Computed values

When RuMgLaBaO6 [F-43m, No. 216] is calculated with r²SCAN, the net moment is 0.00 μB per atom.
We ran r²SCAN+U on CuCr2O4 [I41/amd] and found that its largest atomic moment is 2.42 μB, its magnetisation is 0.82 T and its lead of parallel spins over the best other order is -90 meV per magnetic atom. When it is measured, the ordered moment is 2.61 μB (for Cr, the total of its ferrimagnetic and antiferromagnetic components, at 2 K, by neutron diffraction, on a powder) and the saturation moment per atom is 0.071 μB (tetragonally distorted normal spinel, approximate value).
We ran Boltzmann equation in r²SCAN on HgAg2GeSe4 [I-4, No. 82] (temperature: 300) and found that its mean width of the phonons, as a share of their frequency, at 300 K by the Boltzmann equation in r2SCAN is 13.04 %.
When Ga2HgSe3 [P21/m, No. 11] is calculated with G₀W₀@r²SCAN (with r²SCAN's spin-orbit coupling added), the calculated least direct gap by G0W0 with spin-orbit coupling is 2.53 eV and the calculated excess of the least direct gap over the band gap by G0W0 with spin-orbit coupling is 0.00 eV.
We ran Boltzmann equation in r²SCAN on Sr2OSe [Pmmn] and found that its share of the lattice thermal conductivity that is tunnelling between modes in r2SCAN at 300 K is 4.16 %, its ratio of the best direction's lattice thermal conductivity to the worst's at 300 K by the Boltzmann equation in r2SCAN is 1.47, its lattice thermal conductivity in its worst direction at 300 K by the Boltzmann equation in r2SCAN is 3.03 W/(m K), its mean width of the phonons, as a share of their frequency, in r2SCAN at 300 K is 2.1 % and its mean lattice thermal conductivity at 300 K by the Boltzmann equation in r2SCAN is 3.70 W/(m K).
When the (213) face of CuK2Cl5 [I4mm, No. 107] is calculated with r²SCAN+rVV10 (remark: may be polar), the surface energy is 0.23 J/m².
When Sr2GeS4 [Ama2, No. 40] is calculated with HSE06, the calculated band gap is 3.77 eV.
We ran r²SCAN with independent particles and HSE06's gap, where absorption reaches 1 per μm on Pa2Pb2O7 [Cmmm, No. 65] (gap: HSE06, wavelength: 589, thickness: 500) (remark: by direct transitions alone, 0.89 eV above the indirect gap) and found that its photon energy at which absorption reaches 1 per μm is 4.10 eV.
We ran r²SCAN on Zr4C3N [R-3m] and found that its shear modulus is 181 GPa and its Young's modulus is 432 GPa.
When TaHfSrNaO6 [Pc, No. 7] is calculated with MPB, on r²SCAN with the gap of HSE06, the shortest wavelength at which a waveguide's dispersion is anomalous is 624 nm.
We ran r²SCAN on BeCdS2 [Pna21, No. 33] and found that its density is 4.03 g/cm³, its energy above competing phases is 31 meV/atom and its cohesive energy is 3.68 eV/atom.
When Sr2AlSi3 [Imm2] is calculated with isotropic Eliashberg theory in r²SCAN, the superconducting temperature by isotropic Eliashberg theory is 1.3 K.
We ran r²SCAN on La3Mg2TaO9 [P21/c] and found that its free path beyond which half of the heat is carried at 300 K by the Boltzmann equation in r2SCAN is 38.6 nm, its mean lattice thermal conductivity with one isotope of each element at 300 K by the Boltzmann equation in r2SCAN is 2.84 W/(m K) and its share of the heat-carrying phonons' scattering that is by four-phonon collisions at 300 K by the Boltzmann equation in r2SCAN is 4.2 %.
We ran r²SCAN on Ba2Te [R-3m, No. 166] and found that its calculated band gap is 0.00 eV.
We ran BSE on r²SCAN on Cd4SeS3 [Pmn21] and found that its linear dichroism of the S K edge is 0.04 Mb and its depth of the S K edge's first peak under the conduction band by the Bethe-Salpeter equation is -1.5 eV.
We ran r²SCAN+U with independent particles and r²SCAN+U's gap, where absorption reaches 1 per μm on MgV2O5 [Cmcm] (remark: by direct transitions alone, 0.17 eV above the indirect gap) and found that its photon energy at which absorption reaches 1 per μm is 2.42 eV.